Simulation summary

When Mn3CoP4 (space group Pm) is calculated with DFT-r2SCAN, the formation energy is -0.55 eV atom⁻¹.
We ran DFT-HSE06 on La8RuV7O32 (space group P1) and found that its formation energy is -2.98 eV atom⁻¹.
When CoV16Si7O56 (space group R-3) is calculated with DFT-r2SCAN, the formation energy is -2.50 eV atom⁻¹.
We ran DFT-r2SCAN on Ca2NiC (space group P-6m2) and found that its formation energy is 0.06 eV atom⁻¹.
When PuAg2 (space group P6/mmm) is calculated with DFT-r2SCAN, the formation energy is -0.16 eV atom⁻¹.
We ran DFT-HSE06 on ordered MgSe0.75S0.25 (space group R3m) and found that its formation energy is -1.44 eV atom⁻¹.
When ScAlB4 (space group Cmmm) is calculated with r2SCAN+rVV10, the formation energy is -0.54 eV atom⁻¹.
We ran r2SCAN+rVV10 on TlLaTe2 (space group R-3m) and found that its formation energy is -1.32 eV atom⁻¹.
When Sc2Pd3Ag3 (space group P6_3/mmc) is calculated with DFT-r2SCAN, the formation energy is -0.53 eV atom⁻¹.
We ran r2SCANh on Li8CrO6 (space group P6_3cm) and found that its formation energy is -2.10 eV atom⁻¹.
When Ba5Ga6O14 (space group Cmc21) is calculated with DFT-r2SCAN, the formation energy is -2.50 eV atom⁻¹.
When In31AsSe32S16 (space group Cm) is calculated with HSEsol, the formation energy is -0.58 eV atom⁻¹.
We ran DFT-r2SCAN on MgAuIn (space group F-43m) and found that its formation energy is -0.46 eV atom⁻¹.
When Sn2GeO6 (space group P4_2/mnm) is calculated with DFT-r2SCAN, the formation energy is -1.82 eV atom⁻¹.
When LiEu2Zn (space group P4/mmm) is calculated with r2SCAN+rVV10, the formation energy is -0.13 eV atom⁻¹.
In experiments on ZrCl (R-3m), the formation enthalpy is -63 kcal/mol (single crystal, 298.15 K). We ran r2SCAN+rVV10 on ZrCl (space group R-3m) and found that its formation energy is -1.59 eV atom⁻¹.
When Sc4BSe3 (space group R-3m) is calculated with DFT-r2SCAN, the formation energy is -1.45 eV atom⁻¹.
We ran DFT-r2SCAN on K2ThTe3 (space group C2/m) and found that its formation energy is -1.50 eV atom⁻¹.
When ordered Ag2Te0.5Se2.5 (space group P-1) is calculated with r2SCAN+rVV10, the formation energy is -0.03 eV atom⁻¹.
When Bi2MgTe4 (space group R-3m) is calculated with DFT-r2SCAN, the formation energy is -0.47 eV atom⁻¹.
We ran DFT-HSE06 on Zn2As2O7 (space group C2/m) and found that its formation energy is -1.39 eV atom⁻¹.
Experimentally, NaTaO3 (orthorhombic perovskite, Pnma) has a formation enthalpy of -1378 kJ/mol, or -2.856 eV/atom (powder, 298 K, oxide melt solution calorimetry with thermochemical cycle). When tetragonal NaTaO3 (space group P4/mbm) is calculated with r2SCAN+rVV10, the formation energy is -2.94 eV atom⁻¹.
We ran optB86b-vdW on MoSeS (space group P-3m1) and found that its formation energy is -0.81 eV atom⁻¹.
When InAsSe3 (space group R3m) is calculated with r2SCAN+rVV10, the formation energy is -0.38 eV atom⁻¹.
We ran r2SCAN+rVV10 on ZnSiAsP (space group I2_12_12_1) and found that its formation energy is -0.32 eV atom⁻¹.
As measured, AlP (F-43m) has a formation enthalpy of -160 kJ/mol, or -0.85 eV/atom. When zinc-blende AlP (space group F-43m) (no spin) is calculated with DFT-r2SCAN, the formation energy is -0.75 eV atom⁻¹.
Experimentally, Bi2O3 (P21/c) has a formation enthalpy of -573.9 kJ/mol. We ran HSEsol on β-Bi2O3 and found that its formation energy is -1.16 eV atom⁻¹.
When Ti6CO2 (space group P-31m) is calculated with DFT-r2SCAN, the formation energy is -1.54 eV atom⁻¹.
We ran r2SCAN+rVV10 on ScAl(BO3)2 (space group R-3) and found that its formation energy is -3.17 eV atom⁻¹.
We ran r2SCAN+rVV10 on MgZr3Os2 (space group P4/mmm) and found that its formation energy is -0.36 eV atom⁻¹.
When MgIrSn (space group F-43m) is calculated with DFT-r2SCAN, the formation energy is -0.40 eV atom⁻¹.
When ZrAu2 (space group I4/mmm) is calculated with DFT-r2SCAN, the formation energy is -0.64 eV atom⁻¹.